Calculated properties

## YSc3AlInN6 [Pmm2]
PBEsol results
average volume per atom: 12 Å³ per atom

## ZnSiSe3 (11-20) surface [R3c], 6.5 Å film
PBE results
remark: doubtful: the cells may differ in a second way, such as a distortion that only some of them made, so their differences needn't come from the stated change
conduction band minimum below the vacuum level: 4.8 eV

## HfZrNb2O8 [Pm], neutral V(O) center (next to 2 Hf, 1 Nb and 1 Zr), 24-atom cell
PBEsol results
average nearest-neighbor outward relaxation at the defect site: -0.028 Å
maximum host-atom displacement: 0.099 Å

## MoRh [R-3m], neutral Rh vacancy, under -1% of biaxial strain in the (0001) plane ({111} on the underlying cubic axes), 32-atom cell, Mo-rich
PBEsol+D3(BJ)-ATM results
formation energy: 3.5 eV

## Fe2CoNi [I-4m2]
PBE results
unit-cell edge length a: 3.521 Å
length of lattice vector c: 7.381 Å
mass per unit volume: 8.323 g/cc
mean nearest-neighbor separation: 2.490 Å
shortest nearest-neighbor distance: 2.490 Å

## ordered NiCl1.5Br0.5 [C2/m], 2D form, 1 layer
PBE results
magnetic moment per atom: 0.7 μB/atom

## ScNbPS2 [R3m], 2D form, 2 layers
PBE+D3(BJ) results
calculated electronic band gap: 0.0 eV

## Zn3InAlO6 [R3m], neutral V(O) center (site 3 of 6), 33-atom cell
HSE06@PBE results
calculated maximum gap around the Fermi energy: 1.495 eV
calculated energy of the lowest unoccupied state relative to the highest occupied state: 1.495 eV

## YLuO3 [P3m1]
MACE-MPA-0 (machine-learned potential) results
average volume per atom: 13 Å³ per atom

## A15 Ti3Ir [Pm-3n], neutral Ti-on-Ir antisite, 32-atom cell, Ti-rich
LAK results
remark: doubtful: it includes the strain energy of another functional's geometry
formation energy: 1.3 eV

## In3Ga3S3Te2Se, sheet
HSE06 results
calculated electronic band gap: 2.8 eV

## Li6CdBr8 [Fm-3m]
PBEsol results
bulk modulus K: 25 GPa

## ordered Sc0.8In0.2N [R-3m], O(N) center (site 3 of 3), 6.67% O
PBE results
unit-cell edge length a: 3.223 Å
length of lattice vector c: 39.24 Å
average bond length at the dopant site (6 nearest neighbors): 2.308 Å
relative change in volume per atom: -0.269 %

## lithium indium selenide (010) surface [Pna2_1], 12.8 Å film
PBE results
conduction band minimum below the vacuum level: 4.2 eV

## GaAl2Sb3 [Imm2], Se(Sb) center (next to 2 Al and 2 Ga), 1 in 15
PET-MAD-S 1.6 (machine-learned potential) results
ΔE_sub: -0.5 eV

## tungsten dinitride [P-6m2]
r2SCAN results
average volume per atom: 10 Å³ per atom
experiment: WN2 (R-3m): volume 13.18 Å³/atom (diffraction)

## GaAl3PAs3 [Pm]
LDA results
calculated maximum gap around the Fermi energy: 1.282 eV
calculated energy of the lowest unoccupied state relative to the highest occupied state: 1.282 eV

## WO3 [Cmcm]
PET-OMAD-S (machine-learned potential) results
bulk modulus K: 165 GPa
experiment: WO3 (P21/c): bulk modulus 27 GPa

## NbCrN (100) surface [P4/nmm], 7.6 Å film
RPBE results
remark: doubtful
mean density of states in a window of roughly ±0.2 eV centred on EF: 0.847 states/eV per atom

## Cu6Hg3As4S12 [R3], neutral As vacancy (site 2 of 2), 25-atom cell, from the pure elements
PBE results
formation energy: 1.5 eV

## ZrO2 [P42/nmc], neutral O vacancy, 24-atom cell
HSE06@PBE results
calculated maximum gap around the Fermi energy: 3.760 eV
calculated energy of the lowest unoccupied state relative to the highest occupied state: 1.976 eV
experiment: undoped ZrO2 (tetragonal, P42/nmc): band gap 5.8 eV

## PtAg3 (111) surface [Pm-3m], 4.6 Å film
PBEsol results
E_surf: 1.2 J m-2

## Hf3ZrO8 [Pmm2], neutral Zr interstitial, 24-atom cell
r2SCAN0 results
calculated maximum gap around the Fermi energy: 3.530 eV
calculated energy of the lowest unoccupied state relative to the highest occupied state: 2.337 eV

## ordered Sn0.5Si0.5O2 [Cmmm]
LAK results
remark: doubtful: it includes the strain energy of another functional's geometry
heat of formation: -2.3 eV atom⁻¹

## Sc2InAlN4 [R-3m]
r2SCAN results
average volume per atom: 11 Å³ per atom

## In2GaAlS6 [R3]
PBE results
remark: doubtful
calculated maximum gap around the Fermi energy: 1.088 eV
calculated energy of the lowest unoccupied state relative to the highest occupied state: 1.088 eV

## Sc2GaN3 [P-3m1], (10-10) surface, 8.2 Å film
LDA results
VBM depth below vacuum: 4.6 eV

## WNbS2Se2 [P3m1], neutral Li interstitial, 24-atom cell, from the pure elements
PBE+D3(BJ) results
formation energy: -2.2 eV

## zirconium nitride (10-10) surface [P6_3/mmc], 8.2 Å film
PBEsol results
mean nearest-neighbor separation: 2.225 Å
separation of the film's two opposite outermost atomic planes: 6.870 Å
shortest nearest-neighbor distance: 2.189 Å

## ordered Sc0.5In0.5N [P-6m2]
PBEsol results
calculated maximum gap around the Fermi energy: 0.274 eV
calculated energy of the lowest unoccupied state relative to the highest occupied state: 0.274 eV

## Bi4P4TeS5 [P2/m]
r2SCAN results
remark: doubtful: it includes the strain energy of another functional's geometry
heat of formation: 0.2 eV atom⁻¹

## Al2O3, (0001) film, about 13 Å thick
LDA results
conduction band minimum below the vacuum level: 2.0 eV